formula, symmetry, measured, functional, result
"Si:P (20 nm, 7×10²⁰ cm⁻³) on Si:In (1×10¹⁸ cm⁻³) annealed for 0.06 s at 1250 °C", -, -, VASP (LDA), sheet resistance 125 Ω/sq; active dopant concentration at the surface 42.7 10¹⁹ cm⁻³
AsO5Ta, #85, -, PBEsol, ΔE_f -2.06 eV per atom
CuI3O2Y2, #129, -, r²SCAN+rVV10, magnetic moment 0.00 μ_B/atom
lanarkite-type O5Pb2Se, -, -, r2SCAN, magnetic moment 0.00 μ_B/atom
LaLiO2, #14, -, r2SCAN, calculated band gap 4.25 eV
AgBaPd, #194, -, PBEsol, ρ_calc 7.36 g cm⁻³; electronic DOS g(E_F) 0.37 per eV per atom
CoCu2Ni2, #166, -, r2SCAN, ρ_calc 9.25 g cm⁻³; E_coh per atom 4.34 eV per atom; electronic DOS g(E_F) 0.762 per eV per atom
calcium antimonide, #62, Ca3Sb2 (phase not stated): formation enthalpy -174 kcal/mol (298 K), r2SCAN, ΔE_f -1.22 eV per atom
Ca2NiCu, Fm-3m, -, r2SCAN, V/N 20.8 Å³/atom
Sb2Y2Zr, #139, -, r²SCAN+rVV10, ρ_calc 6.32 g cm⁻³; formation energy ΔE_cp relative to the most competing phases 19 meV/atom; E_coh per atom 5.17 eV per atom; electronic DOS g(E_F) 0.52 per eV per atom
scandium oxyfluoride, #59, ScOF (P21/c): volume 11.46 Å³/atom (diffraction), r²SCAN+D4, V/N 11.6 Å³/atom
CsOs2P2, #139, -, r²SCAN+rVV10, V/N 22.3 Å³/atom
Cs2AuRhCl6, P-3m1, -, r2SCAN, V/N 29.7 Å³/atom
monoclinic Y2O3, C2/m, -, r2SCAN, magnetic moment 0.00 μ_B/atom
nordenskiöldine (B2CaO6Sn), -, volume 10.96 Å³/atom (diffraction), r2SCAN, V/N 11.0 Å³/atom
Al10Ge2Rb3Sr2, #139, -, r²SCAN+rVV10, ΔE_f -0.22 eV per atom